First-principles data

According to DFT-r2SCAN, Cu$_{2}$AgZn intermetallic in P4/mmm, tetragonal has an enthalpy of formation of 0.01 eV atom⁻¹.

According to DD-r2SCANH+SOC, rock-salt PbSe in Fm-3m (+0.5% biaxial strain in the (110) plane) (remark: doubtful: the gap is so narrow that the bands may be crossed or inverted) has a calculated E$_{gap}$ of 0.14 eV. In experiments on unstrained PbSe (Fm-3m), the band gap is 0.28 eV (300 K).

According to r2SCAN+rVV10, the cesium rubidium platinum hydride CsRbPtH$_{2}$ in R3m, rhombohedral has an enthalpy of formation of -0.36 eV atom⁻¹.

According to PBEsol+D3, SrMg$_{2}$AsP in P-3m1, trigonal ((2,2) superlattice) has a hole effective mass (harmonic mean over directions) of 0.285 m_0.

According to PBE0, K2NiF4-type Ca$_{2}$SiO$_{4}$ has an average volume per atom of 10.6 Å³ per atom. Experiment gives Ca2SiO4 (P21/c) a volume of 12.24 Å³/atom (diffraction).

According to MS1, MoMnFeAl in P4mm has an average volume per atom of 12.5 Å³ per atom.

According to MS-PBEl, Y3CuO6 in P2/m has an average volume per atom of 12.9 Å³ per atom.

At the DFT-HSE06 level, CdIn2S4 in I-42m shows a calculated E$_{gap}$ of 2.40 eV. As measured, CdIn2S4 (Fd-3m) has a band gap of 2.35 eV (single crystal, room-temperature optical absorption).

According to DFT-r2SCAN, the barium titanium phosphide BaTiP$_{2}$ in R-3m, rhombohedral has a lowest optical phonon frequency at Γ (imaginary shown as negative) of 107.4 cm⁻¹.

According to DFT-PBEsol, the rubidium bismuth telluride RbBiTe$_{2}$ in R-3m, rhombohedral has a hole effective mass (harmonic mean over directions) of 0.787 m_0, a Hill-averaged shear modulus G$_{H}$ of 15.20 GPa, a Hill-averaged Young's modulus of 38.60 GPa, an elastic tensor component C$_{11}$ of 50.33 GPa and an elastic tensor component C$_{12}$ of 13.84 GPa.

According to Tersoff (force field), ordered Si$_{0.5}$Ge$_{0.5}$ in P3m1, trigonal (+4.5% (0001) biaxial strain) (remark: without LO-TO splitting) has an ω$_{max}$(Γ) of 424 cm⁻¹. As measured, Si0.5Ge0.5 (diamond-type random alloy, Fd-3m) has a highest zone-centre phonon of 490 cm⁻¹ (film, 300 K, Raman scattering).

According to DFT-HSE06, Ba2Nb2O7 in C2/m (at 16 GPa) has a calculated lowest direct bandgap of 4.224 eV.